{"formula": "CdZn5SeTe5", "sg": "P3m1, no. 156", "xc": "PBEsol", "volume per atom [Å³/atom]": 27.9}
{"formula": "Cu2HgO4", "sg": "I41/amd", "xc": "SevenNet-0 (machine-learned potential)", "volume per atom [Å³/atom]": 12.7}
{"formula": "Y2AgO4", "sg": "I4/mmm, no. 139", "case": "at 4 GPa", "xc": "PBEsol", "volume per atom [Å³/atom]": 12.7}
{"formula": "FePd", "sg": "R-3m, no. 166", "case": "at 3 GPa", "xc": "MACE-MPA-0 (machine-learned potential)", "volume per atom [Å³/atom]": 13.8}
{"formula": "SnGe3Si2N8", "sg": "Pm, no. 6", "case": "+1% biaxial strain in the (001) plane", "xc": "PET-OMat-S (machine-learned potential)", "volume per atom [Å³/atom]": 12.7}
{"formula": "CdP4", "sg": "P21/c", "experimental value": "volume 20.67 Å³/atom (diffraction)", "xc": "PET-MAD-S 1.6 (machine-learned potential)", "volume per atom [Å³/atom]": 20.7}
{"formula": "Ti3V2CN4", "sg": "R3m, no. 160", "xc": "SevenNet-l3i5 (machine-learned potential)", "volume per atom [Å³/atom]": 9.3}
{"formula": "SnZrO3", "sg": "P4mm, no. 99", "xc": "SevenNet-l3i5 (machine-learned potential)", "volume per atom [Å³/atom]": 15.1}